Simulation summary

Q: What does PBEsol give for the (100) marcasite-type NiAs₂ surface (film thickness 11.8 Å)?
A: The electronic DOS in a window of about ±0.2 eV centered on the Fermi energy is 0.332 states/eV per atom.

Task: estimate the LDA result for the (100) MnP-type PdSi surface (film thickness 11.1 Å).
Answer: surface energy γ 2.1 J m-2

Q: What does r²SCAN+D4 give for a neutral missing N atom (v_{N}) (site 1 of 2) in beta-Si₃N₄ (28-atom host supercell) (remark: doubtful)?
A: The net μ_spin per cell is 0.500 μ_B and the largest atomic spin magnetic moment is 0.038 μ_B.

Task: estimate the MACE-MPA-0 (machine-learned potential) result for a neutral missing Sn atom (v_{Sn}) (next to 4 Au and 2 Cu) in Au₅CuSn₆ (C2/m, monoclinic) (36-atom simulation cell, with respect to the elemental phases).
Answer: E_f 1.2 eV

Task: estimate the PBE result for a Br-for-O substitution (Br_{O}) (next to 2 Ta and 1 W) in TaWO₄ (Cmmm, orthorhombic) (Br doping level: 12.5%).
Answer: electronic DOS in a window of about ±0.4 eV centered on the Fermi energy 0.387 states/eV per atom

Task: estimate the r2SCAN result for a slab cut parallel to the (112̄0) plane of ScB₂ (t ≈ 8 Å, outermost Sc atoms replaced with Mg).
Answer: calculated band gap 0.0 eV

Task: estimate the LDA result for Cl substituting for Te in PtSeTe (P3m1) (1 in 9).
Answer: electronic DOS in a window of about ±0.4 eV centered on the Fermi energy 0.371 states/eV per atom

Q: What does rev-vdW-DF2 give for a sheet of CdCl2 (R-3m) (3 layers)?
A: The conduction band minimum below the vacuum level is 4.6 eV.

Task: estimate the WC result for a (0001) film of La (about 9 Å thick, with Y for the outermost La).
Answer: electronic DOS in a window of about ±0.2 eV centered on the Fermi energy 2.191 states/eV per atom

Task: estimate the PBE result for the (010) surface of BiSb3SeTe5 (Cm) (6.4 Å film).
Answer: VBM depth below vacuum 4.8 eV

Task: estimate the AM05 result for a neutral Mo-on-S antisite defect (Mo_{S}) in a sheet of MoS₂ (36-atom host supercell) (remark: doubtful).
Answer: VBM depth below vacuum 4.6 eV

Q: What does optB88-vdW give for a freestanding sheet of TiS₂ (P3̄m1, trigonal) (1-layer)?
A: The cleaving energy is 0.5 J m-2.

Q: What does PBEsol give for a Zn-for-Pt substitution (Zn_{Pt}) in SrPdPtAs₂ (Cmme, orthorhombic) (on 1 of 6 sublattice sites)?
A: The electronic DOS in a window of about ±0.4 eV centered on the Fermi energy is 0.433 states/eV per atom.

Q: What does r2SCAN give for a neutral missing Ru atom (v_{Ru}) in KBa₃Ru₂O₉ (P6₃/mmc, hexagonal) (30-atom simulation cell, with respect to the elemental phases) (remark: doubtful: it includes the strain energy of another functional's geometry)?
A: The E_f is 9.1 eV.

Task: estimate the PBE+D3(BJ) result for a Cl-for-S substitution (Cl_{S}) (site 3 of 5) in ordered Hf₀.₇₅Zr₀.₂₅S₁.₂₅Se₀.₇₅ (Pm, monoclinic) (on 1 of 10 sublattice sites).
Answer: cell length a 6.304 angstrom, unit-cell edge length b 3.646 angstrom, cell parameter along the c axis 11.82 angstrom, average distance from the dopant site to its 3 nearest neighbors 2.658 angstrom and ΔV_atom/V_atom -0.261 %

Q: What does rev-vdW-DF2 give for ordered GeSe₀.₇₅S₀.₂₅ (R3m, rhombohedral)?
A: The average volume per atom is 23 Å³/atom.

Task: estimate the EAM (force field) result for CoNiAl (P3m1, trigonal).
Answer: C44 65.02 GPa, Poisson's ratio (Voigt–Reuss–Hill average) 0.334, polycrystalline longitudinal sound velocity 6.393 km/s, S-wave velocity of the polycrystalline material 3.189 km/s and Debye temperature from elastic wave velocities 468.9 K

Q: What does PBEsol give for SnPb₃Se₄ (Pm3̄m, cubic)?
A: The mass per unit volume is 7.865 g/cm^3, the average nearest-neighbor distance is 3.032 angstrom, the cell length a is 6.064 angstrom, the average bond length from Pb to its 6 closest atoms is 3.032 angstrom and the average bond length from Sn to its 6 closest atoms is 3.032 angstrom.

Task: estimate the PBEsol result for the (110) ordered Si₀.₅Ge₀.₅C surface (P4/mmm, tetragonal) (film thickness 8.5 Å) (remark: doubtful: it includes the strain energy of another functional's geometry).
Answer: surface energy γ 1.1 J m-2

Task: estimate the r2SCAN result for the (010) TlBS₃ surface (P2₁/c, monoclinic) (film thickness 17.6 Å).
Answer: conduction band minimum below the vacuum level 2.8 eV

Q: What does LDA give for a (110)-oriented surface of TiO₂(B) (film thickness 10.6 Å)?
A: The VBM depth below vacuum is 7.6 eV.
As measured, TiO2 (P42/mnm) has an ionisation energy of 8.2 eV ((110) face).

Task: estimate the PBEsol result for the (100) CrPAs surface (C2/m, monoclinic) (film thickness 3.6 Å) (remark: doubtful).
Answer: average nearest-neighbor distance 2.318 angstrom, separation of the film's two opposite outermost atomic planes 2.153 angstrom and smallest interatomic separation 2.273 angstrom

Q: What does PBE give for the (110) LaPtGe surface (I4₁md, tetragonal) (film thickness 7.6 Å)?
A: The average nearest-neighbor distance is 2.677 angstrom, the separation of the film's two opposite outermost atomic planes is 6.089 angstrom and the smallest interatomic separation is 2.446 angstrom.

Q: What does HSE06@PBE give for a (001) film of NaCl (about 14 Å thick)?
A: The calculated band gap is 6.4 eV.